Calculated properties

## InGaS2 (P-3m1)
PET-OMat-S+D3(BJ) (machine-learned potential) results
remark: without LO-TO splitting
highest phonon wavenumber at q = 0 (without LO–TO splitting): 322 cm⁻¹

## WTe<sub>2</sub>, two-dimensional (2D) nanosheet
r²SCAN results
remark: without LO-TO splitting
highest phonon wavenumber at q = 0 (without LO–TO splitting): 245 cm⁻¹

## NaSb (P4/mmm, No. 123), +1% equibiaxial strain in (001)
PET-OMat-S (machine-learned potential) results
remark: without LO-TO splitting
highest phonon wavenumber at q = 0 (without LO–TO splitting): 169 cm⁻¹

## wurtzite AlP (P6<sub>3</sub>mc, No. 186), +2% [1-100] uniaxial strain, lateral dimensions fixed
GFN1-xTB (tight binding) results
remark: without LO-TO splitting
highest phonon wavenumber at q = 0 (without LO–TO splitting): 360 cm⁻¹

## CuAl<sub>2</sub> (P-3m1, No. 164), -2% equibiaxial strain in (0001)
PBEsol results
remark: without LO-TO splitting
highest phonon wavenumber at q = 0 (without LO–TO splitting): 349 cm⁻¹

## In<sub>2</sub>AlSc<sub>3</sub>N<sub>6</sub> (P31m, No. 157)
r²SCAN results
remark: without LO-TO splitting
highest phonon wavenumber at q = 0 (without LO–TO splitting): 658 cm⁻¹

## SrCsI<sub>3</sub> (Pm-3m, No. 221)
PET-OMat-S (machine-learned potential) results
remark: without LO-TO splitting
highest phonon wavenumber at q = 0 (without LO–TO splitting): 129 cm⁻¹

## paraelectric TaLiO<sub>3</sub>
PBEsol results
remark: without LO-TO splitting
highest phonon wavenumber at q = 0 (without LO–TO splitting): 904 cm⁻¹

## cubic perovskite HgCsCl<sub>3</sub>, +1.5% [110] uniaxial strain, lateral dimensions fixed
MACE-MPA-0 (machine-learned potential) results
remark: without LO-TO splitting
highest phonon wavenumber at q = 0 (without LO–TO splitting): 184 cm⁻¹

## GaSb, +1.5% equibiaxial strain in (001)
MACE-MPA-0 (machine-learned potential) results
remark: without LO-TO splitting
highest phonon wavenumber at q = 0 (without LO–TO splitting): 196 cm⁻¹
measured: unstrained GaSb (zinc blende, F-43m): highest zone-centre phonon 225.6 cm⁻¹ (Raman scattering)

## GaAlP2 (P-4m2), +0.5% biaxial strain in the (001) plane
PBE results
remark: without LO-TO splitting
highest phonon wavenumber at q = 0 (without LO–TO splitting): 438 cm⁻¹

## Pb<sub>4</sub>SSe<sub>3</sub> (Pmm2, No. 25)
vdW-DF-C09 results
remark: doubtful; without LO-TO splitting
highest phonon wavenumber at q = 0 (without LO–TO splitting): 184 cm⁻¹